compound  space group  system  method  remark  result  expt.
LuPO4  P4/nbm  -  RS-DDH  -  theoretical energy band gap 7.60 eV  LuPO4 (I41/amd): band gap = 8.27 eV (approximate value)
SnGe2As3  Cm  -  r²SCAN+D3(BJ)  -  mean nearest-neighbour (NN) distance of germanium for a coordination number of 4 2.493 Å; mean nearest-neighbour (NN) distance of tin for a coordination number of 4 2.623 Å  -
Rb6Te2SeS  P3  -  DFT-r2SCAN  -  total (electronic + ionic) dielectric constant 6.8  -
Ti2VC2N  C2/m  -  DFT-r2SCAN  -  average volume per atom 9.5 Å³/atom  -
ScNiCuAl  F-43m  -  DFT-HSE06  -  theoretical energy band gap 0.00 eV  -
Ruddlesden-Popper Ba2ZrO4  I4/mmm  (001)-plane biaxial strain: -1.5%  GW (G0W0@r²SCAN)  -  theoretical direct band gap 4.975 eV  -
Cd3ZnTe4  R3m  -  DFT-PBEsol  -  average volume per atom 32.6 Å³/atom  -
Mn2B (dimanganese boride)  I4/mcm  (100)-plane biaxial strain: +1%  DFT-PBEsol  -  average volume per atom 8.6 Å³/atom  unstrained Mn2B (I4/mcm): volume = 9.29 Å³/atom (diffraction)
Pb2Sn2HgS5  Cm  (010)-plane biaxial strain: +1.5%  WC  -  theoretical direct band gap 0.584 eV  -
CsGeSbI6  P312  at 2 GPa  LAK  -  average volume per atom 44.3 Å³/atom  -
Y3Co2Ga  P4/mmm  -  DFT-HSE06  -  softest optical mode frequency at q = 0 (negative if unstable) 83.93 cm-1  -
HfNbSi2C4  P3m1  -2.25% biaxial strain in the (0001) plane, other dimensions held  MACE-MPA-0 (machine-learned potential)  without LO-TO splitting  top zone-centre optical mode 702 cm-1  -